Simulation summary

| Crystal | Symmetry | Theory | Result | experimental value |
|---|---|---|---|---|
| Ba2RhH4 | I4/mmm | LDA | formation energy -0.66 eV/atom | - |
| Zn3S4 | C2/c | r2SCAN | magnetic moment 0.00 μB/atom | - |
| Na2SnSb2 | I-42d | DD-r2SCANH with spin-orbit coupling | excess of the least direct gap over the band gap by DD-r2SCANH 0.01 eV | - |
| NbTcSb | F-43m | r2SCAN | density 8.61 g/cm³; cohesive energy 5.22 eV/atom; states at Fermi level 1.18 per eV per atom | - |
| Pd6Tl2B | Fm-3m | r2SCAN, from the Fermi surface | mean plasma frequency 4.16 eV | - |
| Li2CoAlO4 | C2/m | r2SCAN+U, harmonic | mean phonon frequency by r2SCAN+U 447 cm⁻¹; top of the phonon spectrum by r2SCAN+U 780 cm⁻¹; zero-point energy by r2SCAN+U 83.1 meV per atom; mean frequency of Li's vibrations by r2SCAN+U 369 cm⁻¹; root-mean-square displacement of Li along one axis at 298 K by r2SCAN+U 0.106 Å; root-mean-square displacement of Li along one axis at 0 K by r2SCAN+U 0.0838 Å | - |
| Mg4Cd2In2Te | P-3m1 | r2SCAN | density 5.02 g/cm³; energy above competing phases 277 meV/atom; cohesive energy 1.83 eV/atom; states at Fermi level 0.38 per eV per atom | - |
| Cr3Si-type Mo3Si | - | r2SCAN | volume 14.6 Å³/atom | volume = 14.61 Å³/atom (diffraction) |
| InBO2 | P2_1 | r2SCAN+rVV10 | lowest optical vibration 63 cm⁻¹; highest vibration at Γ, with the longitudinal shift 1460 cm⁻¹; total width of the hyperbolic ranges 407 cm⁻¹ | - |
| LaSbPo | P2_1/m | r2SCAN+rVV10 | magnetic moment 0.00 μB/atom | - |
| Cs2NbOF5 | I4mm | r2SCAN | magnetic moment 0.00 μB/atom | - |
| BaAgP | P63/mmc | r2SCAN+rVV10 | density 5.95 g/cm³; energy above competing phases -62 meV/atom; cohesive energy 3.87 eV/atom | - |